Simulation summary

1. Hf3TiS3Se5 in Pm, sheet, 1 layer: HSE06+D3(BJ) ionisation energy 6.14 eV
2. orthorhombic Mo2Ir5Pt in Amm2, substitutional W impurity at the Mo site (site 2 of 2), 1 out of 8: GAM (remark: doubtful: it includes the strain energy of another functional's geometry) substitution energy -0.02 eV
3. rhombohedral MnNi2Al4 in R-3m, neutral Ni-site vacancy, 28 atoms/cell: DFT-r2SCAN average outward movement of the atoms coordinating the defect site -0.010 Å, maximum change in position of a host atom 0.091 Å
4. orthorhombic TiMo3 in Cmmm, (010) face, film 4.5 angstroms in thickness: DFT (LDA) E_vac − E_F 4.98 eV
5. monoclinic KLuW2O8: DD-PBE0 theoretical widest DOS gap near the Fermi level E_F 5.745 eV, theoretical HOMO-LUMO gap 5.745 eV
6. orthorhombic Ga3NAsSb in Imm2, (010) face, film 9.8 angstroms in thickness: r2SCAN+SOC E_vac − E_F 3.91 eV
7. triclinic Pd8CdGa3 in P1: r2SCAN+D3(BJ) volume 14.9 Å³/atom
8. CuNiZn2Ge in P2/m: DFT-HSE06 volume 14.2 Å³/atom
9. Cr3Si-type V3Ni, substitutional In impurity at the Ni site, 1 out of 8: DFT (LDA) mean density of states in a window of roughly ±0.4 eV centred on E_F 1.358 states/eV per atom
10. orthorhombic V3CrMn in Cmcm, (001) face, film 6.1 angstroms in thickness: DFT-HSE06 (remark: doubtful: it includes the strain energy of another functional's geometry) γ_surf 3.48 J/m²
11. NbWNi2Ge2 in Pmn21: DFT-HSE06 theoretical band-gap energy 0.00 eV
12. ScPd5Te in P4/mmm, P substituting for Te, 1 in 4: DFT-PBEsol mean density of states in a window of roughly ±0.4 eV centred on E_F 0.342 states/eV per atom
13. orthorhombic CaInCl3 in Cmcm: Hartree-Fock theoretical widest DOS gap near the Fermi level E_F 10.03 eV, theoretical HOMO-LUMO gap 10.03 eV
14. monoclinic Cd2Zn2S3Se in P2: DFT-r2SCAN unit cell dimension a 8.044 Å, b lattice parameter 5.690 Å, lattice constant c 9.009 Å
15. monoclinic ScO2 in C2/m, (010) face, film 5.0 angstroms in thickness: r2SCAN+D3(BJ) ionisation energy 4.54 eV
16. tetragonal Nb4CrSi3 in I4/mcm, (101) face, film 8.8 angstroms in thickness: HISS (remark: doubtful: it includes the strain energy of another functional's geometry) γ_surf 2.64 J/m²
17. tetragonal U2Ir2Sn in P4/mbm: DFT (LDA) mean density of states in a window of roughly ±0.2 eV centred on E_F 2.192 states/eV per atom, spin polarization near E_F 61.00 %, max. atomic spin moment m_s 0.786 μ_B
18. tetragonal UCoAs2 in P4/nmm: LDA+SOC (remark: doubtful) magnetic moment 0.04 Bohr magnetons per atom [expt.: net moment 0.45 μB/atom (roughly)]
19. tetragonal CoPt4Ni in P4/mmm, (110) face, film 3.8 angstroms in thickness: DFT-r2SCAN theoretical band-gap energy 0.00 eV
20. Sc3Ir2In3, (10-10) film, about 13 Å thick (on the ordered crystal's own axes): DFT-PBEsol unit cell dimension a 3.259 Å, b lattice parameter 7.396 Å, avg. NN distance r_NN 2.719 Å, distance between the outermost atomic planes 11.46 Å
21. triclinic Ag2AlAsS4 in P1, substitutional Ge impurity at the As site, 1 out of 4: DFT-HSE06 theoretical HOMO-LUMO gap 0.618 eV, total magnetization of the cell 1 μ_B, max. atomic spin moment m_s 0.181 μ_B
22. orthorhombic Tl2Cu2SnSe4 in Fmm2: DFT-r2SCAN unit cell dimension a 11.15 Å, b lattice parameter 11.88 Å, lattice constant c 6.793 Å
23. monoclinic FeAsO4, substitutional Ni impurity at the Fe site, 1 out of 8: DFT-r2SCAN (remark: not the ground state) unit cell dimension a 5.005 Å, b lattice parameter 8.118 Å, lattice constant c 7.946 Å, average nearest-neighbor distance at the 5-coordinate dopant site 1.909 Å, atomic volume change ΔΩ/Ω_0 -1.328 %
24. SnGeSi4C4 in Cm: PET-MAD-S 1.6 (machine-learned potential) volume 13.0 Å³/atom
25. orthorhombic La4AgAu3Si4 in Imm2: PET-OMAD-S (machine-learned potential) formation enthalpy -0.82 eV atom⁻¹
26. monoclinic Mo3S2SeTe3 in Cm, substitutional In impurity at the Mo site (next to 1 S, 2 Se and 3 Te), 1 out of 15: DFT (LDA) (remark: doubtful) total magnetization of the cell 0.000 μ_B, max. atomic spin moment m_s 0.000 μ_B
27. Sr3CaFe4O12 in P4/mmm, neutral O vacancy (site 2 of 3), 40-atom cell: DFT-r2SCAN average outward movement of the atoms coordinating the defect site 0.094 Å, maximum change in position of a host atom 0.144 Å
28. cubic ScNi2Ga in Fm-3m, substitutional Li impurity at the Sc site, 1 out of 8: DFT-HSE06 mean density of states in a window of roughly ±0.4 eV centred on E_F 0.472 states/eV per atom
29. trigonal HfNi3Zn2 in P-3m1, substitutional Cd impurity at the Zn site (next to 3 Hf, 8 Ni and 3 Zn), 1 out of 12: DFT-r2SCAN mean density of states in a window of roughly ±0.4 eV centred on E_F 0.575 states/eV per atom
30. rhombohedral Cd2Zn2Se3Te in R3m, (11-20) face, film 8.4 angstroms in thickness: DFT-PBEsol electron affinity (EA) 4.10 eV
31. tetragonal TaRh4 in I4/mmm: DFT-PBEsol elastic constant C33 441.7 GPa, elastic constant C44 169.8 GPa, Poisson's ratio (Hill) 0.292, longitudinal wave speed c_L in a polycrystal 5.718 km/s, v_t (polycrystal) 3.101 km/s, Debye temperature (elastic) 424.8 K
32. tetragonal ScAl2Si in P4/mmm, substitutional Sn impurity at the Al site, 1 out of 16: DFT-r2SCAN substitution energy 0.54 eV